Simulation summary

r2SCAN predicts that Cu2CdSiSe2Te2 [Fmm2] has a volume of 25.1 Å³ per atom.

PBEsol predicts that Cs3KRb2Au3I3 [Cm] (remark: doubtful) has a mean electron effective mass of 0.38 electron masses.

HISS gives Mg5Cu3 [Cmmm] a density of states within about 0.2 eV of the Fermi level of 0.259 states/eV per atom.

PBEsol gives CaPdRuSi2 [I-4m2] an elastic constant C33 of 205.6 GPa, an elastic constant C44 of 73.58 GPa, a Poisson's ratio (Hill average) of 0.250, a longitudinal speed of sound in a polycrystal of 6.215 km/s, a transverse speed of sound in a polycrystal of 3.586 km/s and an elastic Debye temperature of 464.7 K.

PBEsol gives ordered LaIn0.5Ga1.5Al2 [Amm2] (uniaxially strained by -0.8% along [001]) a density of states within about 0.2 eV of the Fermi level of 0.523 states/eV per atom, an energy relative to the unstrained cell of 0.147 meV/atom and a uniaxial stress, positive in tension of -0.503 GPa.

LC-ωPBE gives BaCaOS [P63mc] a lowest optical phonon at the zone centre (negative if imaginary) of 51.00 cm⁻¹.

r2SCAN gives Sr3Al2As3P [C2] a mean electronic relative permittivity of 7.797 and a long-wavelength refractive index (mean over directions) of 2.792.

r2SCAN+D3(BJ) gives titanium trisulfide [Cmcm] a volume of 18.7 Å³ per atom. In the lab, TiS3 (P21/m) shows a volume of 18.12 Å³/atom (293 K, diffraction).

PET-OMAD-S (machine-learned potential) gives SrPtMg2Si [I4mm] a shear modulus (Hill average) of 27.96 GPa, a Young's modulus (Hill average) of 72.83 GPa, an elastic constant C11 of 93.14 GPa, an elastic constant C12 of 34.50 GPa, an elastic constant C13 of 49.38 GPa and an elastic constant C33 of 105.7 GPa.

HSE06 predicts that CaAg2Se2 [I4/mmm] has a calculated smallest direct gap of 1.320 eV and a median energy of the optical transitions of 4.792 eV.

PBEsol predicts that ordered Ge2.5Si0.5C [R3m] has a formation energy of 0.51 eV per atom.

SOGGA11 predicts that ZnGeS2 [R3m] (at the lattice parameters of ZnGeSe2) has a calculated smallest direct gap of 1.579 eV.

r2SCAN gives AgInSn2 [Pmm2] (remark: doubtful) a density of states within about 0.2 eV of the Fermi level of 0.355 states/eV per atom.

MGGAC gives B3GaAs4 [P3m1] (at the lattice parameters of B3GaP4) a calculated band gap of 0.00 eV.

PET-OMAD-S (machine-learned potential) gives PbSnSSe [R3m] (under 0.5 GPa) (remark: without LO-TO splitting) a highest zone-center phonon frequency of 216 cm⁻¹.

LAK predicts that LaRh2Zn2B [P4/mmm] has a formation energy of -0.60 eV per atom.

PBEsol predicts that Mg2VO3 [C2/m] has a bulk modulus of 167 GPa.

PBEsol gives TiCu3In2 [P4/mmm] a density of states within about 0.2 eV of the Fermi level of 0.422 states/eV per atom, a spin polarisation near the Fermi level of 11.47 %, a largest spin moment on one atom of 0.496 μB, a Drude plasma energy (mean over directions) of 4.756 eV, a Drude plasma energy (in the basal plane) of 5.139 eV and a Drude plasma energy (along c) of 3.877 eV.

SevenNet-l3i5 (machine-learned potential) predicts that Sr2SnO2S2 [C2/m] has a volume of 20.4 Å³ per atom.

PET-OMat-S (machine-learned potential) predicts that IrNiCu2 [Pmm2] has a volume of 12.4 Å³ per atom.

r2SCAN gives LuMo5 [P4/mmm] (-0.5% uniaxial strain along [100]) a density of states within about 0.2 eV of the Fermi level of 0.727 states/eV per atom, an energy relative to the unstrained cell of 0.425 meV/atom and a uniaxial stress, positive in tension of -1.508 GPa.

r2SCAN predicts that MgIn3 [I4/mmm] has a density of states within about 0.2 eV of the Fermi level of 0.382 states/eV per atom and a mean Fermi velocity of 12.82 10⁵ m/s.

WC predicts that RbLi2H3 [I4/mmm] has a calculated band gap of 2.64 eV.

PBEsol gives SnGe2STe2 [P3m1] (at 1 GPa) a lowest optical phonon at the zone centre (negative if imaginary) of 63.83 cm⁻¹, a mean lattice thermal conductivity at 300 K of 1.708 W/(m K), a lattice thermal conductivity across the c axis at 300 K of 1.812 W/(m K), a lattice thermal conductivity along the c axis at 300 K of 1.499 W/(m K) and a mean lattice thermal conductivity at 300 K with a single isotope of each element of 1.722 W/(m K).

HSE06 predicts that Hf2RuCu [P4/mmm] has a density of states within about 0.2 eV of the Fermi level of 0.539 states/eV per atom and a mean Fermi velocity of 3.942 10⁵ m/s.

r2SCAN predicts that Ni2In [Fd-3m] (at the lattice parameters of Cu2In) has a mean distance to the nearest neighbour of 2.638 Å and a mean distance from the Ni site to its 6 nearest neighbours of 2.495 Å.

evGW@r2SCAN gives SbGa3Se4Te2 [Cm] a calculated smallest direct gap of 2.172 eV.

r2SCAN+D3(BJ) predicts that PtCl3I [C2/m] has a formation energy of -0.61 eV per atom.

LDA gives 3R-molybdenum diselenide (uniaxially strained by -2% along [11-20]) (remark: without LO-TO splitting) a highest zone-center phonon frequency of 350 cm⁻¹. In the lab, MoSe2 (monolayer, P63/mmc) shows a highest zone-centre phonon of 355.1 cm⁻¹ (monolayer, 4 K, near-resonant Raman).

PBEsol+D4 predicts that Al2NP [P-4m2] has a static dielectric constant of 12.0.

r2SCAN+D3(BJ) predicts that LiScCl4 [P2/m] (remark: doubtful) has a mean electron effective mass of 1.48 electron masses.

LDA gives CsLiZnTe2 [I-4m2] a mean electron effective mass of 0.16 electron masses.